DFT results

## AgNCO [Cmcm], Cl_O, 12.5% Cl
rVV10 results
a: 3.661 Å
b-axis lattice constant: 11.51 Å
unit-cell edge length c: 5.978 Å
d_avg (doped site to nearest atom): 2.662 Å
ΔV_atom/V_atom: 1.220 %

## cubic BaZrO3 [Pm-3m]
HSE06 results
cell volume per atom: 14.7 Å^3/atom
experiment: volume 14.73 Å³/atom (diffraction)

## Ir₃Rh [P6₃/mmc]
PBEsol results
electronic density of states near the Fermi level (within about 0.4 eV): 1.142 states/eV per atom

## Nb₂Cr₃C₂ [C2/m]
PBEsol results
cell volume per atom: 10.8 Å^3/atom